DFT results

Calculations on FeIr2Ga3 in P4/mmm with LDA yield a mean atomic volume of 12.8 Å³/atom.

When UGe3 (Pm-3m) is measured, the volume is 18.60 Å³/atom (diffraction). Calculations on cubic uranium germanide UGe$_3$ in Pm-3m, no. 221 with PBEsol yield a mean atomic volume of 17.8 Å³/atom.

With rev-vdW-DF2, we obtain for monoclinic SnGeSSe$_3$ in P2$_1$/m, no. 11 (under biaxial strain of +3% in the (100) plane) (remark: doubtful: it relaxed to a cell whose proportions differ from the given one's by over 8%) a mean atomic volume of 24.1 Å³/atom.

Measurements on CsAgO (I4/mmm) find a volume of 26.96 Å³/atom (diffraction). Calculations on tetragonal cesium silver oxide CsAgO in I4/mmm, no. 139 with PET-OMAD-S (machine-learned potential) yield a mean atomic volume of 26.1 Å³/atom.

Calculations on ZrScFe7 in Cm with PBEsol yield a mean atomic volume of 13.0 Å³/atom.

With PBEsol0, we obtain for RbCaSbBr6 in P312 a mean atomic volume of 38.4 Å³/atom.

With r²SCAN, we obtain for tetragonal ZrIrGa$_5$ intermetallic in P4/mmm, no. 123 (under biaxial strain of +1% in the (001) plane) a mean atomic volume of 17.2 Å³/atom.

Calculations on monoclinic TiAl$_5$TaMn$_2$ intermetallic in Cm, no. 8 with r²SCAN yield a mean atomic volume of 14.3 Å³/atom.

With PBEsol, we obtain for CaZn5Se2Te4 in P3m1 a mean atomic volume of 28.0 Å³/atom.

Calculations on tetragonal Ba$_2$Zn$_7$Cd intermetallic in P-4m2, no. 115 with SevenNet-0 (machine-learned potential) yield a mean atomic volume of 23.5 Å³/atom.

In the lab, C20H12N4NiS8 (P-1) shows a volume of 13.13 Å³/atom (293 K, diffraction). Calculations on triclinic C$_{20}$H$_{12}$N$_4$NiS$_8$ in P-1, no. 2 with rVV10 yield a mean atomic volume of 12.4 Å³/atom.

Experimentally, BiO2 (C2/c) has a volume of 13.98 Å³/atom (diffraction). Calculations on monoclinic bismuth oxide BiO$_2$ in C2/c, no. 15 with r²SCAN yield a mean atomic volume of 14.3 Å³/atom.

Calculations on Ni6SiGe in R-3m with r²SCAN yield a mean atomic volume of 10.7 Å³/atom.

Calculations on Cr4AlN3 in P63/mmc with PBEsol yield a mean atomic volume of 9.7 Å³/atom.

As measured, unstrained MnPd (Pm-3m) has a volume of 15.63 Å³/atom (diffraction). Calculations on B2 MnPd in Pm-3m (-1% biaxial strain in the (111) plane) with PBEsol (remark: not the ground state) yield a mean atomic volume of 14.3 Å³/atom.

With r²SCAN, we obtain for Zn3CuO in Pm-3m a mean atomic volume of 13.5 Å³/atom.